- Nb2Ru7 (space group C2/m): PET-OMat-S (machine-learned potential) Voigt–Reuss–Hill shear modulus 75.86 GPa, isotropic Young's modulus in the Voigt–Reuss–Hill (VRH) scheme 207.3 GPa, Voigt-Reuss-Hill Poisson ratio ν_VRH 0.366, longitudinal acoustic velocity (polycrystalline average) 5.738 km/s, vt (polycrystal) 2.636 km/s, Debye temperature from elastic wave velocities 357.8 K
- TbYIn2Al4 (space group P4/mmm, #123): MACE-MPA-0 (machine-learned potential) Voigt–Reuss–Hill shear modulus 43.48 GPa, isotropic Young's modulus in the Voigt–Reuss–Hill (VRH) scheme 106.4 GPa, C11 109.3 GPa, C12 41.06 GPa, C13 41.96 GPa, C33 109.9 GPa
- Co5CuTi6 (space group Cmmm, #65): SevenNet-0 (machine-learned potential) Voigt–Reuss–Hill shear modulus 22.19 GPa, isotropic Young's modulus in the Voigt–Reuss–Hill (VRH) scheme 63.54 GPa, Voigt-Reuss-Hill Poisson ratio ν_VRH 0.432, longitudinal acoustic velocity (polycrystalline average) 5.252 km/s, vt (polycrystal) 1.820 km/s, Debye temperature from elastic wave velocities 259.8 K
- MnCo2Si (space group Fm-3m, #225), in the MnRh2Si lattice: SevenNet-0 (machine-learned potential) Voigt–Reuss–Hill shear modulus 37.85 GPa, isotropic Young's modulus in the Voigt–Reuss–Hill (VRH) scheme 102.2 GPa, C11 149.4 GPa, C12 96.51 GPa, C44 48.09 GPa, Voigt-Reuss-Hill Poisson ratio ν_VRH 0.351
- ordered GaAs0.75Sb0.25 (space group P-43m, #215): GGA-PBEsol Voigt–Reuss–Hill shear modulus 37.70 GPa, isotropic Young's modulus in the Voigt–Reuss–Hill (VRH) scheme 94.33 GPa, C11 99.28 GPa, C12 45.14 GPa, C44 47.06 GPa, Voigt-Reuss-Hill Poisson ratio ν_VRH 0.251
- Sr2Pt (space group R-3m, #166): SevenNet-l3i5 (machine-learned potential) Voigt–Reuss–Hill shear modulus 6.46 GPa, isotropic Young's modulus in the Voigt–Reuss–Hill (VRH) scheme 16.99 GPa, C11 27.53 GPa, C12 11.66 GPa, C13 10.55 GPa, C33 19.26 GPa
- Sr2CdSeO6 (space group Fm-3m, #225), in the Ba2CdSeO6 lattice: GGA-PBEsol Voigt–Reuss–Hill shear modulus 33.70 GPa, isotropic Young's modulus in the Voigt–Reuss–Hill (VRH) scheme 90.61 GPa, C11 174.1 GPa, C12 58.47 GPa, C44 23.12 GPa, Voigt-Reuss-Hill Poisson ratio ν_VRH 0.344
- vanadium aluminum carbide (V2AlC) (space group R-3m, #166): PET-OMat-S (machine-learned potential) Voigt–Reuss–Hill shear modulus 76.06 GPa, isotropic Young's modulus in the Voigt–Reuss–Hill (VRH) scheme 195.4 GPa, structural energy difference relative to the P63/mmc form 71.51 meV per atom, Voigt-Reuss-Hill Poisson ratio ν_VRH 0.285, longitudinal acoustic velocity (polycrystalline average) 7.277 km/s, vt (polycrystal) 3.992 km/s [expt.: V2AlC (211 MAX phase, P63/mmc): Poisson's ratio = 0.2; V2AlC (P63/mmc): shear modulus = 116 GPa (polycrystal, ultrasonic speeds of sound), Young's modulus = 277 GPa (polycrystal, sound velocity), longitudinal speed of sound = 7.989 km/s (polycrystal, ultrasonic speeds of sound), transverse speed of sound = 4.913 km/s (polycrystal, ultrasonic speeds of sound)]
- Ni3Tl2SeS (space group R3m, #160): MACE-MPA-0 (machine-learned potential) Voigt–Reuss–Hill shear modulus 17.29 GPa, isotropic Young's modulus in the Voigt–Reuss–Hill (VRH) scheme 44.00 GPa, C11 70.54 GPa, C12 33.02 GPa, C13 20.48 GPa, C33 31.95 GPa
- Zr3TaIn2C2 (space group P3m1, #156): SevenNet-l3i5 (machine-learned potential) Voigt–Reuss–Hill shear modulus 53.18 GPa, isotropic Young's modulus in the Voigt–Reuss–Hill (VRH) scheme 139.0 GPa, C11 191.8 GPa, C12 81.81 GPa, C13 83.10 GPa, C33 198.6 GPa
- NbVSi3C5 (space group P3m1): SevenNet-l3i5 (machine-learned potential) Voigt–Reuss–Hill shear modulus 67.00 GPa, isotropic Young's modulus in the Voigt–Reuss–Hill (VRH) scheme 179.8 GPa, C11 298.9 GPa, C12 123.0 GPa, C13 132.9 GPa, C33 328.1 GPa
- HfNb2Si2C5 (space group P3m1, #156): PET-OMat-S (machine-learned potential) Voigt–Reuss–Hill shear modulus 56.27 GPa, isotropic Young's modulus in the Voigt–Reuss–Hill (VRH) scheme 152.5 GPa, C11 276.6 GPa, C12 108.0 GPa, C13 125.2 GPa, C33 317.6 GPa
- Fe2Co2Pd3 (space group R3m, #160): EAM (force field) Voigt–Reuss–Hill shear modulus 54.59 GPa, isotropic Young's modulus in the Voigt–Reuss–Hill (VRH) scheme 148.1 GPa, C11 272.3 GPa, C12 137.3 GPa, C13 113.1 GPa, C33 276.1 GPa
- ordered Sn0.5Si3.5C (space group Cm, #8): MACE-MPA-0 (machine-learned potential) Voigt–Reuss–Hill shear modulus 40.81 GPa, isotropic Young's modulus in the Voigt–Reuss–Hill (VRH) scheme 106.1 GPa, Voigt-Reuss-Hill Poisson ratio ν_VRH 0.300, hardness (Vickers, empirical estimate) 6.162 GPa, longitudinal acoustic velocity (polycrystalline average) 6.609 km/s, vt (polycrystal) 3.535 km/s
- Mg3Cu4Sn (space group I4/mmm, #139), in the Mg3Cu4Al lattice: PET-OMat-S (machine-learned potential) Voigt–Reuss–Hill shear modulus 39.73 GPa, isotropic Young's modulus in the Voigt–Reuss–Hill (VRH) scheme 105.4 GPa, C11 180.0 GPa, C12 35.09 GPa, C13 91.13 GPa, C33 119.9 GPa
- K2AlH5 (space group P4/mmm, #123): DFT-LDA Voigt–Reuss–Hill shear modulus 18.25 GPa, isotropic Young's modulus in the Voigt–Reuss–Hill (VRH) scheme 44.00 GPa, C11 49.58 GPa, C12 1.69 GPa, C13 13.93 GPa
- Al5PtPd2 (space group I4/mmm, #139): PET-OMat-S (machine-learned potential) Voigt–Reuss–Hill shear modulus 46.96 GPa, isotropic Young's modulus in the Voigt–Reuss–Hill (VRH) scheme 125.7 GPa, C11 199.6 GPa, C12 92.39 GPa, C13 102.7 GPa, C33 173.9 GPa
- Hf3Co3GeSi2 (space group P-6, #174): PET-OMat-S (machine-learned potential) Voigt–Reuss–Hill shear modulus 87.19 GPa, isotropic Young's modulus in the Voigt–Reuss–Hill (VRH) scheme 224.0 GPa, C11 259.4 GPa, C12 112.8 GPa, C13 136.0 GPa, C33 276.7 GPa
- HfVO4 (space group I41md, #109): MACE-MPA-0 (machine-learned potential) Voigt–Reuss–Hill shear modulus 88.44 GPa, isotropic Young's modulus in the Voigt–Reuss–Hill (VRH) scheme 231.0 GPa, C11 388.1 GPa, C12 52.76 GPa, C13 140.6 GPa, C33 342.1 GPa
- NaCaLaBr6 (space group P3, #143), in the NaPbLaBr6 lattice: GGA-PBEsol Voigt–Reuss–Hill shear modulus 13.19 GPa, isotropic Young's modulus in the Voigt–Reuss–Hill (VRH) scheme 34.61 GPa, C11 45.15 GPa, C12 19.46 GPa, C13 26.07 GPa
- W2TiSiC4 (space group P3m1, #156): PET-MAD-S 1.6 (machine-learned potential) Voigt–Reuss–Hill shear modulus 71.92 GPa, isotropic Young's modulus in the Voigt–Reuss–Hill (VRH) scheme 193.1 GPa, C11 281.9 GPa, C12 120.5 GPa, C13 177.2 GPa, C33 375.6 GPa
- Au7Co (space group Fm-3m, #225), in the Ir7Co lattice: SevenNet-l3i5 (machine-learned potential) Voigt–Reuss–Hill shear modulus 66.87 GPa, isotropic Young's modulus in the Voigt–Reuss–Hill (VRH) scheme 189.0 GPa, C11 405.7 GPa, C12 343.8 GPa, C44 111.3 GPa, Voigt-Reuss-Hill Poisson ratio ν_VRH 0.414
- TiNi2Pt (space group P4/mmm, #123): PET-OMat-S (machine-learned potential) Voigt–Reuss–Hill shear modulus 104.7 GPa, isotropic Young's modulus in the Voigt–Reuss–Hill (VRH) scheme 270.1 GPa, C11 316.9 GPa, C12 175.3 GPa, C13 161.8 GPa, C33 303.1 GPa
- Cd2HgZnSe4 (space group Pm): MACE-MPA-0 (machine-learned potential) Voigt–Reuss–Hill shear modulus 15.09 GPa, isotropic Young's modulus in the Voigt–Reuss–Hill (VRH) scheme 40.53 GPa, Voigt-Reuss-Hill Poisson ratio ν_VRH 0.343, longitudinal acoustic velocity (polycrystalline average) 3.288 km/s, vt (polycrystal) 1.607 km/s, Debye temperature from elastic wave velocities 175.6 K